{"formula": "YAl2Ge2", "sg": "P-3m1", "xc": "rev-vdW-DF2", "volume [Å³/atom]": 21, "experiment": "volume = 20.52 Å³/atom (diffraction)"}